TiNiAl5 (R3m), Ta substituting for Ti, 1 in 4 | LDA | density of states within about 0.4 eV of the Fermi energy 0.518 states/eV per atom
Mg3BN3 (P4/mmm), Na substituting for Mg (5-fold site), 1 in 24 | PBEsol+U (remark: doubtful) | total spin magnetic moment of the cell 0.001 μB | maximum spin magnetic moment on a single atom 0.000 μB
Ga2InSc6Al3N12 (P-1, #2) | r2SCAN+rVV10 (remark: doubtful) | CBM effective mass 0.47 m0
Bi2Sb2STe5 (P2/m), sheet, 1 layer | sX-LDA | VBM depth below vacuum 5.6 eV
CrPO5 (P4/n) | HSE06 | CBM effective mass 2.34 m0
(0001)-oriented Ag2Au2Mg3 surface (R-3m, #166), 20.1 Å film | PBEsol (remark: doubtful) | density of states within about 0.2 eV of the Fermi energy 0.262 states/eV per atom
AuPtFe2 (P4/mmm, #123) | OFR2 (remark: doubtful: it includes the strain energy of another functional's geometry) | formation energy 0.0 eV/atom
B20 RuGe (P2_13, #198), Be(Ru), 6.25% Be | HISS+SOC | calculated largest energy gap near the Fermi level 0.742 eV | calculated HOMO-LUMO gap 0.742 eV; vs measured: undoped RuGe (B20 cubic, P213): band gap 0.15 eV (ceramic, electrical resistivity)
MoSnPtS6 (P312, #149), freestanding sheet, 1 layer | LDA (remark: doubtful: the cells may differ in a second way, such as a distortion that only some of them made, so their differences needn't come from the stated change) | VBM depth below vacuum 6.2 eV
Al2Ga2La (I4/mmm, #139), Lu(La), 1 in 9 | HSE06 | density of states within about 0.4 eV of the Fermi energy 0.384 states/eV per atom
RuAgO4 (P-1) | r2SCAN+D3(BJ)-ATM (remark: doubtful: it includes the strain energy of another functional's geometry) | formation energy -0.6 eV/atom
SnPb4STe4 (Cm, #8) | r2SCAN (remark: doubtful: it includes the strain energy of another functional's geometry) | formation energy -0.5 eV/atom
InIr2Nb2 (P4/mbm, #127), Sn(In), 1 in 6 | r2SCAN | density of states within about 0.4 eV of the Fermi energy 0.488 states/eV per atom
Al2Mo3NbC2 (P3m1, #156), Si(Al) (next to 6 Al, 3 Mo and 3 Nb), 1 in 8 | r2SCAN | density of states within about 0.4 eV of the Fermi energy 0.513 states/eV per atom
Sn2TaZrSe8 (P2/m, #10), freestanding sheet, 1 layer | r2SCAN+D3(BJ) | density of states within about 0.2 eV of the Fermi energy 0.158 states/eV per atom
ZrF4 (P21/c), (001) surface, 3.8 Å film | sX-LDA | VBM depth below vacuum 12.7 eV
InAu2Mg4 (R-3m, #166), Mg(i) (q = 0), 28-atom cell | MS1 | density of states within about 0.4 eV of the Fermi energy 0.301 states/eV per atom
SnAg2CaGe (Cmcm, #63) | r2SCAN | formation energy -0.3 eV/atom
CuSiO3 (Pmma, #51) | DSH (remark: not the ground state) | calculated HOMO-LUMO gap 6.437 eV | maximum spin magnetic moment on a single atom 0.881 μB
CaIrO3-type MgSiO3, Ni(Si), 1 in 6 | HSE06 | lattice parameter a 2.696 Å | unit-cell parameter b 9.085 Å | lattice constant c 6.666 Å | average distance from the dopant site to its 6 nearest neighbors 1.860 Å | relative change in mean atomic volume 1.016 %
(001)-oriented Zn4Pt2La surface (P4_2/mnm, #136), 10.5 Å film | r2SCAN (remark: doubtful) | density of states within about 0.2 eV of the Fermi energy 0.506 states/eV per atom
zinc-blende CdS (F-43m), W substituting for Cd, 1 in 16 | PBEsol (remark: doubtful: the moment doesn't fit the electron count, so bands are partly filled on this k-mesh) | total spin magnetic moment of the cell 0.962 μB | maximum spin magnetic moment on a single atom 0.514 μB
Pd6LuNaO8 (Pm-3, #200), Vac(Pd) (q = 0), 32-atom cell, from the pure elements | MACE-MPA-0 (machine-learned potential) | formation enthalpy 1.2 eV
Cu2GeSSe2 (Cmc21), (100) surface, 17.3 Å film | HSE06 | E_vac − E_CBM 4.1 eV